compound & expt. & functional & near-Fermi-level density of states (DOS, window half-width ≈ 0.2 eV) [states/eV per atom] & mean magnitude of the group velocity on the Fermi surface [10⁵ m/s] & spin polarization ratio near the Fermi energy [%] & largest local spin magnetic moment μ$_{spin}$ [μ_B] \\
\hline
L12 Fe$_{3}$Ge & ordered moment 2.2 μB (for Fe, magnetization and Mossbauer spectroscopy) & BLYP & 0.700 & 2.648 & -57.63 & 2.132 \\